First-principles data

[r2SCAN+rVV10] BiSbTe3 in R3m, no. 160, 2D sheet, layer count 1 (remark: doubtful): valence band maximum below the vacuum level = 5.33 eV
[DFT (PBEsol)] SrZnO2 in Pnma, (001) surface, 11.3 Å film: electron affinity = 3.53 eV
[HSEsol] (001)-oriented ZrTiO4 surface in P2/c, no. 13, slab thickness = 10.3 Å: calculated lowest direct bandgap = 3.777 eV [lab value: bulk ZrTiO4 (alloy, Pbcn): band gap = 3.65 eV (diffuse reflectance at room temperature)]
[PBE+D4] (100)-oriented Ca4P2O surface in I4/mmm, no. 139, slab thickness = 4.5 Å: calculated band gap = 1.22 eV
[DFT (PBEsol)] GaAlP2, (11-20) film, about 8 Å thick ({110} on the underlying cubic axes): electron affinity = 4.37 eV
[r2SCAN meta-GGA] NbVN2 in P3m1, no. 156: mean density of states in a window of roughly ±0.4 eV centred on EF = 0.519 states/eV per atom
[optB88-vdW] Ti2SiGe in P-6m2, (010) surface, 3.5 Å film: WF = 4.34 eV
[DFT (PBE)] Cd5ZnSSe5 in Cm, Au substituting for Cd (site 1 of 5), 10% Au: a-axis lattice constant = 22.39 Å, length of lattice vector b = 4.260 Å, c-axis length = 7.401 Å, average nearest-neighbor distance at the 4-coordinate dopant site = 2.605 Å, volumetric strain based on volume per atom = -1.036 %
[r2SCAN meta-GGA] MgCo6Ge6 in P6/mmm, no. 191: mean density of states in a window of roughly ±0.4 eV centred on EF = 0.438 states/eV per atom
[DFT (PBEsol)] TiTaSi2 in Immm, no. 71, substitutional Hf impurity at the Ti site, sublattice concentration 1/8: substitutional energy = 0.34 eV
[r2SCAN+rVV10] (010)-oriented Hf4CN surface in Cmmm, no. 65, slab thickness = 11.4 Å (remark: doubtful: it includes the strain energy of another functional's geometry): surface energy σ = 2.58 J/m2
[rVV10] half-Heusler TiPtGe, neutral Ge-on-Pt antisite defect, 24-atom supercell (remark: doubtful: the moment doesn't fit the electron count, so bands are partly filled on this k-mesh): total spin magnetic moment of the cell = 3.548 μB, largest on-site spin moment = 0.590 μB
[r2SCAN meta-GGA] orthorhombic RuB2, substitutional Mn impurity at the Ru site, sublattice concentration 1/8: a-axis lattice constant = 2.863 Å, length of lattice vector b = 4.608 Å, c-axis length = 4.011 Å, average nearest-neighbor distance at the 8-coordinate dopant site = 2.129 Å, volumetric strain based on volume per atom = -1.787 %
[HSE06@PBE] (010)-oriented MgZnO2 surface in Cm, no. 8, slab thickness = 4.9 Å: calculated band gap = 3.87 eV [lab value: Mg0.5Zn0.5O (alloy): band gap = 4.5 eV (film)]
[DFT (PBEsol)] MnFeGaAs in P21: mean density of states in a window of roughly ±0.2 eV centred on EF = 0.661 states/eV per atom, spin polarization near the Fermi level = -54.81 %, largest on-site spin moment = 1.841 μB
[r2SCAN meta-GGA] InGa5N6 in P3m1, no. 156, neutral missing Ga atom (site 5 of 5), 36-atom supercell: total spin magnetic moment of the cell = 3 μB, largest on-site spin moment = 0.281 μB